Simulation summary

With GGA-PBEsol, we obtain for ScBiO₃ (#9) (uniaxial strain ∥ [001]: -0.75%) (remark: doubtful) a reciprocal of the direction-averaged inverse hole effective mass of 1.633 m0. Calculations on FeNi (Pmma) (on the lattice of FePd) with r²SCAN yield a density of states within about 0.2 eV of the Fermi energy of 0.698 states/eV per atom, a ⟨vF⟩ of 3.618 10⁵ m/s, a spin polarization P close to the Fermi level of -59.89 % and a largest atomic spin magnetic moment of 3.192 Bohr magnetons. As measured, unstrained FeNi (alloy, Fm-3m) has an ordered moment of 2.6 μB (for Fe, neutron diffuse scattering). With r2SCAN+rVV10, we obtain for C₅FeO₅ (#15) (at 6 GPa) (remark: doubtful) a reciprocal of the direction-averaged inverse hole effective mass of 3.289 m0. Calculations on Ta₄Mo₃ (#12) with GGA-PBEsol yield an average volume per atom of 17 Å3/atom. With MACE-MPA-0 (machine-learned potential), we obtain for Ti₂CrN₃ (#139) (remark: without LO-TO splitting) a highest phonon wavenumber at q = 0 (without LO–TO splitting) of 480 cm^-1. With PET-OMat-S (machine-learned potential), we obtain for Zn₂Gd (#227) an average volume per atom of 20 Å3/atom. With rev-vdW-DF2+SOC, we obtain for TaTi₂ (#227) a net magnetization of 0.5 μB per atom. Calculations on Mg2ZnGeO4 (C2/m) with MACE-MPA-0 (machine-learned potential) yield a heat of formation of -1.9 eV atom⁻¹. With GGA-PBEsol, we obtain for La3SnN2 (I4/mmm) (at 1 GPa) an average volume per atom of 23 Å3/atom. Calculations on Cs₂Se₅ (#12) with GGA-PBEsol (remark: doubtful) yield a reciprocal of the direction-averaged inverse hole effective mass of 0.540 m0. Calculations on In₇NAs₆ (#160) (biaxial ε∥ = -1.6%, (0001) plane) with r²SCAN yield a unit-cell edge length a of 4.151 Å, a c-axis length of 73.09 Å, a mass density of 5.788 g/cm³, an average nearest-neighbor distance of 2.520 Å, a minimum first-shell coordination distance d_min of N of 2.169 Å and a maximum first-shell N–neighbour separation r_max of 2.169 Å. Calculations on CaLi₄As₂ (#166) with SevenNet-0 (machine-learned potential) (remark: without LO-TO splitting) yield a highest phonon wavenumber at q = 0 (without LO–TO splitting) of 376 cm^-1. Calculations on La₃Ni₂O₆ (La326) (#139) with LDA yield a density of states within about 0.4 eV of the Fermi energy of 0.630 states/eV per atom. Calculations on ordered HgBeS₁.₅Te₀.₅ (#99) with r²SCAN yield a mass density of 6.478 g/cm³, an average nearest-neighbor distance of 2.387 Å, a unit-cell edge length a of 3.236 Å, a c-axis length of 15.74 Å and a mean first-shell distance ⟨R⟩ for the Be site of 2.378 Å. With GGA-PBEsol, we obtain for Co₄PtNi (#187) an incompressibility of 241 GPa. Calculations on CsCN (cesium cyanide) (#59) with PET-MAD-S 1.6+D3(BJ) (machine-learned potential) yield an average volume per atom of 30 Å3/atom. Calculations on C₂₄H₂₀ClNO₂Te₂ (#2) with rVV10 (remark: doubtful) yield a CBM effective mass of 7.93 m0. With PET-OMat-S (machine-learned potential), we obtain for Zr₂CoNiSi₂ (#12) (uniaxial strain ∥ [100]: +1.5%) an E(ε) − E(0) of 2.256 meV/atom and a σ (uniaxial, tension positive) of 3.268 GPa. With GGA-PBEsol, we obtain for ordered Sc₀.₅Ga₀.₂₅Al₀.₂₅N (#8) a total (electronic + ionic) dielectric constant of 52. Calculations on Cr₃C₂ (chrome carbide) (#63) (biaxial ε∥ = +3%, (001) plane) with PET-MAD-S 1.6 (machine-learned potential) yield an E(ε) − E(0) of 23.53 meV/atom and a mean in-plane stress σ∥ (positive = tensile) of 13.84 GPa. With GGA-PBEsol, we obtain for In₅AlP₆ (#6) a CBM effective mass of 0.08 m0. Calculations on ordered MgS₀.₅Se₀.₂₅Te₀.₂₅ (#115) with GGA-PBEsol yield a heat of formation of -1.2 eV atom⁻¹. With RPA@r2SCAN, we obtain for Ni₂In (#164) a heat of formation of -0.1 eV atom⁻¹. With vdW-DF-cx, we obtain for thortveitite-type indium germanate (biaxial ε∥ = -2.4%, (100) plane) an average volume per atom of 13 Å3/atom. As measured, unstrained In2Ge2O7 (C2/m) has a volume of 12.73 Å³/atom (300 K, diffraction).